Benchmark for LiYbS2 (R-3m)

Lattice constant c: calculated: PBEsol 18.16 Å; r2SCAN 18.29 Å | measured: 18.54 Å (α-NaFeO2 type, X-ray diffraction)
Lattice constant a: calculated: PBEsol 3.792 Å; r2SCAN 3.858 Å | measured: 3.842 Å (α-NaFeO2 type, X-ray diffraction); 3.808 Å (tabulated as the in-plane octahedron edge)